Computed values

formula	symmetry	system	functional	remark	E_vac − EF [eV]	experiment
(110) L10 NiCu surface	P4/mmm	6.9 Å slab	r2SCAN	-	4.8	-
(001) Ti surface	Fm-3m	10.3 Å slab	WC	-	4.1	Ti (P63/mmc): work function 4.1 eV (approximate value, photoelectric threshold)
(010) ordered Zr0.5Ti0.5Si surface	Pmc21	15.5 Å slab	PBE	-	3.7	-
FeAl	-	(110) film, about 8 Å thick, with V for the outermost Al	PBE	doubtful	5.0	-
(0001) Re1 W4 surface	R-3m	9.1 Å slab	LDA	-	4.3	-
(111) fcc Ag surface	-	7.2 Å slab	LDA	-	4.9	work function 4.6 eV (fcc, (111) face, 300 K, UPS secondary electron cutoff)
Nb1 S2 Se2 Sn1	Pm	freestanding sheet, N = 3 layers	PBE+D3(BJ)	-	5.4	-
(10-10) Cr1 N3 Ti2 surface	P-3m1	5.1 Å slab	PBEsol	-	3.7	-
Rh1 S4 Sb1	-	Bi substituting for S (next to 3 Rh) in a sheet, 12.5% Bi doping	PBEsol	doubtful	5.3	-
Mo2Ga5	P4/mbm	(100) surface, 4.6 Å film	PBEsol	-	4.3	-
beta-FeB	Pnma	(001) surface, 8.0 Å film	BLYP	-	4.2	FeB (Pnma): work function 3.6 eV
Al1 Ru1	-	(110)-oriented film, t ≈ 8 Å, outermost Al atoms replaced with Zr	PW91	-	4.4	-